At the HSE level, rock-salt EuTe in Fm-3m shows an elastic constant C33 of 85.0 GPa, an elastic constant C44 of 16.2 GPa and an elastic constant C66 of 16.2 GPa. Experiment gives it a C44 of 16.3 GPa (77.6 K). At the vdW-DF3-opt2 level, hexagonal Os in P6<sub>3</sub>/mmc, hexagonal shows an elastic constant C33 of 851 GPa, an elastic constant C44 of 262 GPa and an elastic constant C66 of 264 GPa. In the lab, it shows a C33 of 819.9 GPa (single crystal, 300 K), a C44 of 270 GPa (single crystal) and a C66 of 268 GPa (single crystal). According to r2SCAN0, cubic LaB<sub>6</sub> in Pm-3m, cubic has an elastic constant C33 of 506 GPa, an elastic constant C44 of 93.7 GPa and an elastic constant C66 of 93.7 GPa. Experimentally, it has a C44 of 90.1 GPa (single crystal, 300 K, sound velocity). According to r2SCAN+D4, cubic LaPdBi in F-43m, cubic has an elastic constant C33 of 138 GPa, an elastic constant C44 of 30.6 GPa and an elastic constant C66 of 30.6 GPa. At the rVV10 level, cubic Laves phase YAl<sub>2</sub> shows an elastic constant C33 of 176 GPa, an elastic constant C44 of 57.7 GPa and an elastic constant C66 of 57.7 GPa. According to rVV10, pseudobrookite MgTi<sub>2</sub>O<sub>5</sub> has an elastic constant C33 of 243 GPa, an elastic constant C44 of 73.3 GPa and an elastic constant C66 of 51.4 GPa. At the PBE+D3 level, alpha-MoSi<sub>2</sub> shows an elastic constant C33 of 541 GPa, an elastic constant C44 of 212 GPa and an elastic constant C66 of 210 GPa. When it is measured, the C33 is 514.5 GPa, the C44 is 204.2 GPa and the C66 is 193.6 GPa. According to r2SCAN+D4, sylvite (KCl) has an elastic constant C33 of 48.4 GPa, an elastic constant C44 of 6.4 GPa and an elastic constant C66 of 6.4 GPa. Experiment gives it a C44 of 6.34 GPa (298 K, isothermal). According to vdW-DF2, tiemannite (HgSe) has an elastic constant C33 of 39.2 GPa, an elastic constant C44 of 15.4 GPa and an elastic constant C66 of 15.4 GPa. As measured, it has a C44 of 22.01 GPa (300 K, 10 MHz ultrasonic pulse-echo). At the vdW-DF-cx level, cubic EuB<sub>6</sub> in Pm-3m, cubic shows an elastic constant C33 of 442 GPa, an elastic constant C44 of 61.7 GPa and an elastic constant C66 of 61.7 GPa. In the lab, it shows a C44 of 60 GPa (single crystal, 200 K, ultrasonic). At the revPBE level, Ca3Cr2Si3O12 in Ia-3d shows an elastic constant C33 of 258 GPa, an elastic constant C44 of 74.3 GPa and an elastic constant C66 of 74.3 GPa. Measurements on Ca3Cr2Si3O12 (Ia-3d) find a C44 of 84 GPa (uvarovite, garnet, single crystal, 298 K). According to vdW-DF2, cubic Co<sub>3</sub>O<sub>4</sub> has an elastic constant C33 of 266 GPa, an elastic constant C44 of 94.4 GPa and an elastic constant C66 of 94.4 GPa.